r²SCAN run on orthorhombic strontium calcium sulfide Sr3CaS4 [Cmmm, No. 65] finished: calculated energy gap = 2.87 eV
mBEEF run on trigonal rubidium silver rhodium hydride Rb2AgRhH6 [P-3m1, No. 164] finished: calculated energy gap = 2.93 eV
GGA-PBEsol run on GeSe2 [P3121] finished: calculated energy gap = 0.91 eV; vs experiment: GeSe2 (amorphous): optical gap 2.2 eV (optical absorption)
B1WC run on 3R-molybdenum ditelluride [R3m, No. 160] finished: calculated energy gap = 1.47 eV; vs experiment: MoTe2 (phase not stated): band gap 1.0 eV (layer-type structure)
LDA run on monoclinic ZnHgSeS [Cc, No. 9], +2.4% strain along [010], no Poisson relaxation (remark: doubtful: the gap is so narrow that the bands may be crossed or inverted) finished: calculated energy gap = 0.03 eV
r2SCAN+rVV10 run on monoclinic Cu2SiS3 finished: calculated energy gap = 1.65 eV; vs experiment: band gap 2.56 eV (powder)
HISS+SOC run on delta-Sb2Te, under biaxial strain of +3% in the (0001) plane (remark: doubtful) finished: calculated energy gap = 0.21 eV
WC run on trigonal Si3Ge2Sn [P3m1, No. 156] finished: calculated energy gap = 0.00 eV
HSE run on trigonal Pb5Si2C [P3m1, No. 156] finished: calculated energy gap = 0.00 eV
HSE run on tetragonal silicon diselenide [I-42d, No. 122], constrained to the SiS2 lattice finished: calculated energy gap = 2.51 eV; vs experiment: unstrained SiSe2 (phase not stated): band gap 2.4 eV
TM run on trigonal Pd-In compound Pd2In3 [P-3m1, No. 164], ε_[0001] = -2.4%, uniaxial finished: calculated energy gap = 0.00 eV
optB88-vdW run on hexagonal silver copper vanadium oxide AgCuV2O4 [P-6m2, No. 187] finished: calculated energy gap = 0.00 eV
HISS+SOC run on Li3Te [Pm-3m] finished: calculated energy gap = 0.00 eV
r²SCAN run on tetragonal magnesium cadmium telluride Mg2Cd3Te5 [I-4m2, No. 119], ε_[100] = +0.8%, uniaxial finished: calculated energy gap = 1.79 eV; vs experiment: Cd0.6Mg0.4Te (alloy, F-43m): band gap 2.35 eV (film, 5 K)
HSE run on MgZn5Se4Te2 [P3m1] finished: calculated energy gap = 1.58 eV
HSE run on Sr2MgAl [P4mm] finished: calculated energy gap = 0.00 eV
r2SCAN+SOC run on tetragonal Pd-Ni-Al compound PdNi2Al [P4/mmm, No. 123], under 5 GPa finished: calculated energy gap = 0.00 eV
HSE run on trigonal TiTa2Si2C5 [P3m1, No. 156], under biaxial strain of -3% in the (11-20) plane finished: calculated energy gap = 0.00 eV
HSE run on trigonal ScRbGeCl6 [P312, No. 149] finished: calculated energy gap = 4.45 eV
r²SCAN run on tetragonal platinum cobalt nickel silicide PtCoNi2Si2 [P4mm, No. 99], constrained to the PtPdNi2Si2 lattice finished: calculated energy gap = 0.00 eV
vdW-DF run on tetragonal Pd-Pb compound Pd5Pb7 [I4mm, No. 107] finished: calculated energy gap = 0.00 eV
mTASK run on trigonal Al3As2Sb [P3m1, No. 156], under biaxial strain of -1% in the (0001) plane finished: calculated energy gap = 1.67 eV
PBE0 run on rhombohedral lutetium bismuth oxide LuBiO3 [R-3, No. 148], under 6 GPa finished: calculated energy gap = 4.30 eV
HSE run on triclinic Ga6N2SbAs3 [P1, No. 1] finished: calculated energy gap = 0.00 eV
DD-RSH-CAM+SOC run on trigonal magnesium zinc arsenide MgZn2As2 [P-3m1, No. 164] finished: calculated energy gap = 0.59 eV
HSE12+SOC run on trigonal hafnium tantalum niobium carbide Hf3Ta2NbC6 [P-3m1, No. 164], constrained to the Ti3Ta2NbC6 lattice finished: calculated energy gap = 0.00 eV
r2SCAN+SOC run on orthorhombic Y-Cu-Ag-Sn compound Y2CuAgSn [Amm2, No. 38], under 6 GPa finished: calculated energy gap = 0.00 eV
vdW-DF3-opt2 run on ZnHg3Se4 [Amm2] finished: calculated energy gap = 0.00 eV
r²SCAN run on chalcopyrite silver aluminum sulfide finished: calculated energy gap = 2.50 eV; vs experiment: band gap 3.13 eV (chalcopyrite)
AM05 run on orthorhombic Hf-Ta-W-Mo compound HfTaWMo [Cmm2, No. 35] finished: calculated energy gap = 0.00 eV
GLLB-SC run on rhombohedral magnesium cadmium selenide MgCdSe2 [R3m, No. 160], ε_[0001] = -2.4%, uniaxial finished: calculated energy gap = 2.65 eV
r²SCAN run on fergusonite lutetium niobate finished: calculated energy gap = 4.09 eV